{"compound": "HfZrO4", "space_group": "Pmmn", "method": "HSE06@PBE", "calculated minimum vertical band gap [eV]": 6.220}
{"compound": "cubic AlP", "method": "GW (G₀W₀@PBE)", "calculated minimum vertical band gap [eV]": 4.032, "expt.": "smallest direct gap = 3.62 eV (zincblende, 300 K, excitonic gap, photoluminescence)"}
{"compound": "CuCsI3", "space_group": "C2221", "method": "PBE", "calculated minimum vertical band gap [eV]": 0.351}
{"compound": "GaInP2", "space_group": "Cm", "method": "r2SCAN+D4", "calculated minimum vertical band gap [eV]": 1.153, "expt.": "Ga0.5In0.5P (alloy, F-43m): band gap = 1.9 eV (298 K, direct, random alloy (disordered Ga/In))"}
{"compound": "zinc blende CdS", "space_group": "F-43m", "system": "-1.5% (001) biaxial strain, out-of-plane dimension fixed", "method": "LDA", "calculated minimum vertical band gap [eV]": 0.954, "expt.": "unstrained CdS (zincblende, F-43m): band gap = 2.4 eV (300 K, direct)"}
{"compound": "Janus SnSSe", "space_group": "P3m1", "system": "-1% biaxial strain in the (0001) plane", "method": "PBE+D3(BJ)", "calculated minimum vertical band gap [eV]": 1.373}
{"compound": "alpha-quartz SiO2", "space_group": "P3221", "method": "TPSS", "calculated minimum vertical band gap [eV]": 6.418, "expt.": "SiO2 (P42/mnm): optical gap = 8.75 eV (single crystal, 290 K, optical absorption threshold)"}
{"compound": "Zn3Hg2S4Se", "space_group": "R3m", "system": "in the Cd2Zn3S4Se lattice", "method": "HSE06", "calculated minimum vertical band gap [eV]": 1.411}
{"compound": "Ca2NCl", "space_group": "R-3m", "system": "under uniaxial strain of -3% in the [0001] direction", "method": "HSE06@PBE", "calculated minimum vertical band gap [eV]": 3.607}
{"compound": "Si2GeO6", "space_group": "C222", "method": "HSE06@PBE", "calculated minimum vertical band gap [eV]": 6.710}
{"compound": "Hf2ZrBa3O9", "space_group": "P4/mmm", "method": "HSE06", "calculated minimum vertical band gap [eV]": 5.035}
{"compound": "YN", "space_group": "P63/mmc", "system": "NiAs-type starting geometry", "method": "WC", "calculated minimum vertical band gap [eV]": 0.220, "expt.": "YN (Fm-3m): smallest direct gap = 1.45 eV (powder, optical absorption edge)"}